Simulation summary

When Ga3P2As (#156) is calculated with PBEsol, the mean atomic volume is 21 Å3/atom.
When ordered CdS0.75Se0.25 (#6) is calculated with PET-MAD-S 1.6 (machine-learned potential), the mean atomic volume is 26 Å3/atom.
When NaZn2 (#191) is calculated with r2SCAN, the mean atomic volume is 19 Å3/atom.
When BaCa2F6 (#164) (P-3m1 site ordering, fraction of unlike pairs = 17%) is calculated with PET-MAD-S 1.6+D3(BJ) (machine-learned potential), the mean atomic volume is 15 Å3/atom.
As measured, CrSi2 (P6222) has a volume of 12.02 Å³/atom (diffraction). We ran PBEsol on C40 CrSi2 (P6222) and found that its mean atomic volume is 12 Å3/atom.
We ran r2SCAN on LiCd3 (#225) (at a pressure of 3 GPa) and found that its mean atomic volume is 19 Å3/atom.
We ran PBEsol on anti-CdI2-type Ti2O ((0001) biaxial strain, ε = +0.5%) and found that its mean atomic volume is 12 Å3/atom.
When ordered Zn2Ge0.5Si0.5O4 (#82) is calculated with MACE-MPA-0+D3(BJ) (machine-learned potential), the mean atomic volume is 12 Å3/atom.
When GaAlNAs (#25) is calculated with PBEsol, the mean atomic volume is 16 Å3/atom.
Measurements on MgCrO4 (Cmcm) find a volume of 11.78 Å³/atom (diffraction). When MgCrO4 (#63) is calculated with PBEsol, the mean atomic volume is 12 Å3/atom.
As measured, unstrained AgF (Fm-3m) has a volume of 14.89 Å³/atom (diffraction). When AgF (Pm-3m) (-1% biaxial strain in the (001) plane) is calculated with PET-OMat-S (machine-learned potential), the mean atomic volume is 14 Å3/atom.
We ran rev-vdW-DF2 on Ge2BiSbTe5 (#160) and found that its mean atomic volume is 31 Å3/atom.